{"compound": "RuCuAl4", "space_group": "I4/mmm, no. 139", "system": "neutral Al vacancy (VAl), relative to the pure elements, supercell of 24 atoms", "method": "vdW-DF-cx", "remark": "doubtful: it includes the strain energy of another functional's geometry", "defect formation energy [eV]": 1.39}
{"compound": "RhZnSb", "space_group": "F-43m, no. 216", "system": "(110) surface plane, 8.6 Å thick layer", "method": "DFT (PBEsol)", "density of states within about 0.2 eV of the Fermi level [states/eV per atom]": 0.599}
{"compound": "LiCdInSe3", "space_group": "Cm, no. 8", "system": "(010) surface plane, 8.4 Å thick layer", "method": "hybrid DFT (HSE06)", "electron affinity [eV]": 3.81}
{"compound": "Cr3Ni", "space_group": "Pm-3n, no. 223", "system": "Zn substitutional on Ni (ZnNi), 1 in every 8 substituted", "method": "hybrid DFT (HSE06)", "remark": "doubtful: the cells may differ in a second way, such as a distortion that only some of them made, so their differences needn't come from the stated change", "density of states within about 0.4 eV of the Fermi level [states/eV per atom]": 0.825}
{"compound": "In2GaAl3Sb6", "space_group": "Pmm2, no. 25", "system": "neutral Ga on the In site (GaIn), 48-atom supercell", "method": "hybrid DFT (HSE06)", "theoretical widest gap near the Fermi level [eV]": 1.094, "theoretical gap between filled and empty levels [eV]": 1.094}
{"compound": "magnesium bismuthide (Mg3Bi2)", "space_group": "R-3c, no. 167", "system": "(0001) surface plane, 11.5 Å thick layer", "method": "hybrid DFT (HSE06)", "theoretical smallest direct gap [eV]": 1.013}
{"compound": "Cd2Zn4S3Se3", "space_group": "P3m1, no. 156", "system": "neutral Zn vacancy (VZn) (site 4 of 4), 48-atom supercell", "method": "r2SCAN+D4", "remark": "doubtful", "net spin moment of the cell [μB]": 0.216, "largest spin moment on one atom [μB]": 0.028}
{"compound": "YFeSi", "space_group": "P4/nmm, no. 129", "system": "Zr substitutional on Y (ZrY), 1 in every 8 substituted", "method": "OFR2", "remark": "doubtful: it includes the strain energy of another functional's geometry", "substitution energy [eV]": -0.07}
{"compound": "Rb2PdCl3I", "space_group": "Amm2, no. 38", "system": "(110) surface plane, 4.1 Å thick layer", "method": "sX-LDA", "ionization potential [eV]": 6.55}
{"compound": "ordered Mg0.25Zn0.75O", "space_group": "Cmcm, no. 63", "system": "(100) surface plane, 7.8 Å thick layer", "method": "rigid-ion Morse (force field)", "surface energy [J/m²]": 2.92}
{"compound": "double perovskite Ba2MgMoO6", "system": "Au substitutional on Mg (AuMg), 1 in every 4 substituted", "method": "DFT (r2SCAN)", "remark": "doubtful: two programs disagree under PBEsol", "mean distance from the doped site to its 6 nearest neighbours [Å]": 2.209}
{"compound": "β-gallium(III) selenide", "space_group": "Cc, no. 9", "system": "Rh substitutional on Ga (RhGa) (site 1 of 2), Rh doping level: 8.33%", "method": "DFT (r2SCAN)", "lattice constant a [Å]": 6.727, "lattice constant b [Å]": 11.71, "lattice constant c [Å]": 6.635, "mean distance from the doped site to its 4 nearest neighbours [Å]": 2.400, "change in volume per atom [%]": -1.223}
{"compound": "Ca6NiSb2", "space_group": "P-62m", "method": "DFT (LDA)", "remark": "doubtful: it includes the strain energy of another functional's geometry", "energy of formation [eV per atom]": -0.61}
{"compound": "Co2Ni2Cu", "space_group": "P-3m1, no. 164", "method": "DFT (PBEsol)", "remark": "without LO-TO splitting", "top optical phonon [cm⁻¹]": 316}
{"compound": "RhCo4", "space_group": "I4/mmm", "method": "MACE-MPA-0 (machine-learned potential)", "volume [Å³ per atom]": 11.7}
{"compound": "Ba5Cr5O14", "space_group": "P-3m1, no. 164", "method": "r2SCAN+rVV10", "remark": "not the ground state", "largest spin moment on one atom [μB]": 2.376, "experiment": "ordered moment = 2.1 μB (5-layer polytype, for Cr, 5 K, neutron powder diffraction)"}
{"compound": "Cs2AgAs", "space_group": "Cmcm, no. 63", "system": "neutral As vacancy (VAs), relative to the pure elements, supercell of 32 atoms", "method": "DFT (PBEsol)", "remark": "doubtful", "defect formation energy [eV]": 2.71}
{"compound": "Ca2Pd4Ga3Sn", "space_group": "P-4m2", "method": "r2SCAN+SOC", "density of states within about 0.4 eV of the Fermi level [states/eV per atom]": 0.452}
{"compound": "MgPd2Ag", "space_group": "P4/mmm, no. 123", "system": "Li substitutional on Pd (LiPd), 1 in every 16 substituted", "method": "hybrid DFT (HSE06)", "substitution energy [eV]": 0.17}
{"compound": "BaIr2In5", "space_group": "Immm, no. 71", "system": "(100) surface plane, 10.9 Å thick layer", "method": "r2SCAN+SOC", "density of states within about 0.2 eV of the Fermi level [states/eV per atom]": 0.546}
{"compound": "Pb6STe5", "space_group": "P-1, no. 2", "system": "neutral S on the Te site (STe) (site 3 of 3), relative to the pure elements, supercell of 24 atoms", "method": "DFT (LDA)", "remark": "doubtful: it includes the strain energy of another functional's geometry", "defect formation energy [eV]": -0.23}
{"compound": "Bi3SbTe6", "space_group": "P21/m, no. 11", "system": "(010) surface plane, 4.3 Å thick layer", "method": "HISS", "theoretical smallest direct gap [eV]": 1.847}
{"compound": "ordered ScTe0.5Se0.5", "space_group": "R3m, no. 160", "method": "DFT (r2SCAN)", "lattice constant a [Å]": 3.899, "lattice constant c [Å]": 20.67}
{"compound": "Ca3InN3", "space_group": "P63/m, no. 176", "method": "DFT (PBEsol)", "theoretical band gap [eV]": 0.59}
{"compound": "CoPtF6", "space_group": "P-31c", "method": "hybrid DFT (HSE06)", "theoretical widest gap near the Fermi level [eV]": 3.135, "theoretical gap between filled and empty levels [eV]": 3.135, "largest spin moment on one atom [μB]": 2.722}
{"compound": "Y3NpH8", "space_group": "Pm-3m, no. 221", "method": "r2SCAN+SOC", "remark": "not the ground state", "net moment [μB per atom]": 0.32}
{"compound": "zirconium monotelluride (ZrTe)", "space_group": "P-6m2, no. 187", "method": "SOGGA11", "density of states within about 0.4 eV of the Fermi level [states/eV per atom]": 0.316}
{"compound": "NbZn15Se16", "space_group": "I-43m, no. 217", "method": "vdW-DF-C09", "theoretical widest gap near the Fermi level [eV]": 1.679, "theoretical gap between filled and empty levels [eV]": 0.000}
{"compound": "TiIrZn2", "space_group": "F-43m, no. 216", "method": "r2SCAN+SOC", "energy of formation [eV per atom]": -0.46}
{"compound": "TaCu", "space_group": "P4/nmm, no. 129", "method": "AM05", "theoretical band gap [eV]": 0.00}
{"compound": "YScCS", "space_group": "P63mc", "method": "DFT (PBEsol)", "elastic constant C33 [GPa]": 256.1, "elastic constant C44 [GPa]": 85.31, "Poisson's ratio (Hill average)": 0.222, "longitudinal speed of sound in a polycrystal [km/s]": 7.254, "transverse speed of sound in a polycrystal [km/s]": 4.335, "elastic Debye temperature [K]": 558.7}
{"compound": "AgCd2GaO4", "space_group": "I-42m, no. 121", "system": "(100) surface plane, 7.7 Å thick layer", "method": "DFT (LDA)", "electron affinity [eV]": 6.49}